{"formula": "B2 TaMo", "xc": "PBEsol", "intrinsic resistivity at 300 K [uOhm cm]": 4.2}
{"formula": "fluorite-type AuIn2", "case": "+3% equibiaxial strain in (111), other strain components zero", "xc": "PBEsol", "intrinsic resistivity at 300 K [uOhm cm]": 8.7, "experiment": "unstrained AuIn2 (Fm-3m): resistivity 8 μΩ cm (295 K, quoted from Jan et al.)"}
{"formula": "body-centered cubic sodium", "case": "+1% equibiaxial strain in (110), other strain components zero", "xc": "PBEsol", "intrinsic resistivity at 300 K [uOhm cm]": 3.9, "experiment": "unstrained Na (Im-3m): resistivity 4.2 μΩ cm (273 K, printed as conductivity)"}
{"formula": "B2 MgLa", "case": "+1% uniaxial strain parallel to [001]", "xc": "PBEsol", "intrinsic resistivity at 300 K [uOhm cm]": 41.6}